Computed values

## Fe (Fm-3m)
PBE results
remark: doubtful
bulk modulus B: 287 GPa
lab value: Fe (α, Im-3m): bulk modulus = 172 GPa (293 K)

## Mo3C2P (R32)
PET-OMat-S (machine-learned potential) results
bulk modulus B: 283 GPa

## Ga4PAs2Sb (Pmm2)
GFN1-xTB (tight binding) results
bulk modulus B: 59 GPa

## Pb2Sn2S3Se (Cm)
SevenNet-l3i5 (machine-learned potential) results
bulk modulus B: 36 GPa

## Ba3ZrSn2O9 (P4/mmm)
PBEsol results
bulk modulus B: 155 GPa

## PtGe4 (P4/nbm)
MACE-MPA-0 (machine-learned potential) results
bulk modulus B: 80 GPa

## cinnabar-type HgSe (P3221)
PET-OMAD-S+D3(BJ) (machine-learned potential) results
bulk modulus B: 42 GPa
lab value: HgSe (zincblende, F-43m): bulk modulus = 51.7 GPa

## SnGe2SiO8 (C2)
SevenNet-0 (machine-learned potential) results
bulk modulus B: 16 GPa

## BaMgGe (F-43m)
SevenNet-l3i5 (machine-learned potential) results
bulk modulus B: 39 GPa

## body-centered cubic Nb
PBE results
bulk modulus B: 176 GPa
lab value: bulk modulus = 171 GPa (isothermal, K' fixed at ultrasonic value, high-pressure X-ray diffraction)

## TaSi5C6 (Pm)
MACE-MPA-0 (machine-learned potential) results
bulk modulus B: 193 GPa

## SnS (Fm-3m), on the lattice of SnSe
SevenNet-0 (machine-learned potential) results
bulk modulus B: 32 GPa
lab value: SnS (Pnma): bulk modulus = 36.6 GPa (synchrotron powder XRD under pressure)

## Ti3MoSi3Ge (Pm)
PET-MAD-S 1.6 (machine-learned potential) results
bulk modulus B: 130 GPa

## Mg3Hg (Pm-3m)
PBE results
bulk modulus B: 53 GPa

## α-GeTe
PBE results
bulk modulus B: 33 GPa
lab value: bulk modulus = 36.7 GPa (resonant ultrasound spectroscopy at room temperature)

## InGa2Sb3 (P3m1)
PBE results
bulk modulus B: 41 GPa

## Na2TaNbO6 (R3)
PBEsol results
bulk modulus B: 84 GPa

## Ru2MoSi6 (I4/mmm)
MACE-MPA-0 (machine-learned potential) results
bulk modulus B: 195 GPa

## AgCu5Sn2 (Pm)
MACE-MPA-0 (machine-learned potential) results
bulk modulus B: 96 GPa

## Sb2Sn2O7 (Fd-3m)
PBEsol results
bulk modulus B: 168 GPa

## MnZn5O6 (P3m1)
PET-OMat-S (machine-learned potential) results
bulk modulus B: 123 GPa

## ZrNbN2 (P3m1)
PET-MAD-S 1.6 (machine-learned potential) results
bulk modulus B: 230 GPa

## face-centered cubic Pd
EAM (force field) results
bulk modulus B: 195 GPa
lab value: bulk modulus = 187 GPa (fcc)

## Sc3AlN (Pm-3m)
MACE-MPA-0 (machine-learned potential) results
bulk modulus B: 105 GPa

## Fe3Pt2Ni5 (C2/m)
PET-OMat-S (machine-learned potential) results
bulk modulus B: 259 GPa

## PbNbO3 (Pm-3m)
MACE-MPA-0 (machine-learned potential) results
bulk modulus B: 176 GPa

## Ga2Al3As4P (R3m)
GFN1-xTB (tight binding) results
bulk modulus B: 64 GPa

## YS (Fm-3m), on the lattice of ScS
LDA results
bulk modulus B: 225 GPa
lab value: unstrained YS (Fm-3m): bulk modulus = 96.95 GPa (single crystal, from ultrasonic single-crystal elastic constants)

## BaAl2HfO6 (P4/mmm)
MACE-MPA-0 (machine-learned potential) results
bulk modulus B: 180 GPa

## Co3Ag2Cu (P3m1)
EAM (force field) results
bulk modulus B: 140 GPa

## ordered Sn0.2Si0.8C (I-4)
PET-MAD-S 1.6 (machine-learned potential) results
bulk modulus B: 194 GPa

## YGa2InN4 (P2/m)
r2SCAN results
bulk modulus B: 188 GPa